Simulation summary

Formula & Symmetry & Case & Functional & Remark & Result & measured \\
\hline
tetragonal Ba2 Fe1 Nb1 O6 & No. 123 & - & AM05 & - & N(E) within ~0.2 eV of E$_{F}$ 0.258 states/eV per atom; spin polarization near the Fermi level -43.73 %; maximum atom-resolved spin moment 3.316 μ_B & - \\
L12 Pd$_{3}$Au & No. 221 & biaxial ε$_{∥}$ = -2%, (110) plane & PW91 & doubtful & average band velocity magnitude at E$_{F}$ 2.561 10⁵ m/s & - \\
cubic ordered Cd$_{0.5}$Zn$_{0.5}$Al$_{2}$O$_{4}$ & No. 216 & - & rSCAN & - & average electron effective mass 0.35 m₀ & - \\
rock-salt GeSe & Fm-3m & - & DFT-PBEsol & - & V/N 21.5 Å3/atom & GeSe (Pnma): volume 22.91 Å³/atom (diffraction) \\
hexagonal B2 C2 Cd3 Pb3 & No. 187 & at 12 gigapascals & DFT-PBE & - & V/N 17.5 Å3/atom & - \\
MgCdZn2O4 & Pm & - & DFT-PBE & - & ΔE$_{f}$ -1.62 eV/atom & - \\
orthorhombic ordered Ba$_{0.5}$Sr$_{0.5}$ZrO$_{3}$ & No. 65 & - & optB88-vdW & doubtful: it includes the strain energy of another functional's geometry & total-energy difference E − E_Pmm2 -5.07 meV/atom & - \\
Cu2SeSO8 & Amm2 & -3% biaxial strain in the (001) plane & DFT-PBEsol & - & V/N 11.1 Å3/atom & - \\
hexagonal Ge2 K3 O7 V1 & No. 194 & - & DFT-r2SCAN & - & maximum atom-resolved spin moment 1.900 μ_B & - \\
tetragonal N4 Si1 Ti2 & No. 122 & - & DFT-PBE & - & ΔE$_{f}$ -1.15 eV/atom & - \\
orthorhombic As1 Li3 O4 & No. 31 & biaxial ε$_{∥}$ = +1%, (001) plane & r2SCAN+D4 & doubtful & hole effective mass m$_{h}$* harmonically averaged over directions 2.977 m₀ & - \\
rhombohedral ordered MgSi$_{0.5}$Ge$_{0.5}$O$_{3}$ & No. 146 & biaxial ε$_{∥}$ = +1.5%, (0001) plane & DFT (LDA) & - & strain component in the direction normal to (0001) -0.808 % & - \\
cubic PbHfO$_{3}$ & No. 221 & - & PET-OMAD-S (machine-learned potential) & - & V/N 13.9 Å3/atom & PbHfO3 (Pbam): volume 13.97 Å³/atom (diffraction) \\
calcio-olivine (Ca$_{2}$SiO$_{4}$) & - & - & DFT-r2SCAN & - & hole effective mass m$_{h}$* harmonically averaged over directions 3.392 m₀ & - \\
rhombohedral C1 Ge4 Si5 & No. 160 & -2% uniaxial strain parallel to [0001] & DFT-r2SCAN & - & lattice parameter a 3.789 Å; unit cell dimension c 45.44 Å; calculated density 3.906 g/cm^3; mean nearest-neighbor separation 2.239 Å; d$_{min}$(C–first shell) 1.886 Å; longest C bond length in the first coordination shell 1.886 Å & - \\
orthorhombic Al1 In1 N3 Y1 & No. 38 & - & PET-OMat-S (machine-learned potential) & - & ΔE$_{f}$ -0.69 eV/atom & - \\
tetragonal Ca2 Cl2 Fe1 O2 & No. 139 & - & MACE-MPA-0 (machine-learned potential) & - & c$_{44}$ 20.92 GPa; Voigt-Reuss-Hill Poisson ratio ν$_{VRH}$ 0.338; aggregate compressional wave velocity V$_{P}$ 5.851 km s⁻¹; v$_{t}$ (polycrystal) 2.893 km s⁻¹; Θ$_{D}$ (elastic) 377.1 K & - \\
T1-phase NaNbO$_{3}$ & - & biaxial ε$_{∥}$ = -3%, (001) plane & DFT-PBEsol & - & lattice parameter a 7.489 Å; unit-cell parameter b 7.572 Å; unit cell dimension c 7.929 Å; calculated density 4.842 g/cm^3; mean nearest-neighbor separation 2.042 Å; d$_{min}$(Na–first shell) 2.313 Å & unstrained NaNbO3 (natroniobite): density 4.4 g/cm³ (natural mineral) \\
monoclinic ordered AlP$_{0.625}$As$_{0.375}$ & No. 6 & - & SevenNet-l3i5 (machine-learned potential) & - & isotropic shear modulus μ (Hill approximation) 37.23 GPa; VRH Young's modulus 96.54 GPa & - \\
epsilon-Ti2N & P42/mnm & -1.5% uniaxial strain along [100] & DFT (LDA) & - & V/N 11.8 Å3/atom & unstrained Ti2N (P42/mnm): volume 12.37 Å³/atom (diffraction) \\
monoclinic ordered In$_{0.25}$Sc$_{0.375}$Al$_{0.375}$N & No. 6 & - & DFT-PBE & - & average Sc-site bond length (4 nearest neighbors) 2.114 Å & - \\
trigonal ordered Cd$_{0.5}$Zn$_{0.5}$Se & No. 156 & - & PET-OMAD-S (machine-learned potential) & - & V/N 25.2 Å3/atom & - \\
Y2Al3N5 & I4/mmm & - & MACE-MPA-0 (machine-learned potential) & - & V/N 11.7 Å3/atom & - \\
trigonal S2 Se1 Zn3 & No. 156 & (11-20) plane strained biaxially by +2.4%, remaining dimensions unchanged & DFT (LDA) & - & average electron effective mass 0.11 m₀ & - \\